First-principles data

Sr2Ru2Si2C in C2/m by DFT (r2SCAN) → plasma frequency ωp 3.45 eV, rms electron group velocity at EF 5.68 ×10⁵ m/s, ρλ 24.2 ×10⁻¹⁶ Ω m², minimum unscreened plasma frequency 2.21 eV, maximum plasma frequency 4.37 eV, electrical resistivity times electron mean free path (ρ·λ) for transport along the best axis 15.6 ×10⁻¹⁶ Ω m²
HfVSe4 in #12 by r2SCAN+rVV10 → average Bader volume of Hf 12.8 Å^3, average Bader volume of V 10.2 Å^3, average Bader volume of Se 29.5 Å^3
C22H18N2O4 in #2 by r2SCAN+rVV10 → V/N 9.3 A^3/atom; vs observed: volume = 9.81 Å³/atom (193 K, diffraction)
Sr2Cu4SbAs3 in #115 by DFT (r2SCAN) (remark: metallic, and in good metals electrons carry most of the heat) → B/G ratio 2.21, longitudinal sound velocity vL 4.37 km s⁻¹, sound velocity vT (shear mode) 2.32 km s⁻¹, average sound velocity 2.60 km s⁻¹, Debye characteristic temperature 287 K, minimum lattice contribution to the thermal conductivity 0.69 W/m-K
Ba2BN2F in #62 by DFT (r2SCAN) → mh* (∥ b) 1.2 m0, effective hole mass parallel to a 1.2 m0, hole effective mass along the c axis 15 m0
4H-SrMnO3 in P63/mmc by r2SCAN+U → average Bader volume of Sr 15.7 Å^3, average Bader volume of Mn 6.4 Å^3, average Bader volume of O 12.1 Å^3
Sr2Pb3O8 in #12 by DFT (r2SCAN) → modulus of elasticity in shear 34.6 GPa, Young's modulus 92.6 GPa, lateral contraction ratio ν 0.34, calculated density 7.20 g/cm^3, bulk modulus B 92.6 GPa, universal anisotropy factor AU 0.58
Ac2O2(CN2) in #164 by DFT (r2SCAN) → formation energy per atom -2.29 eV per atom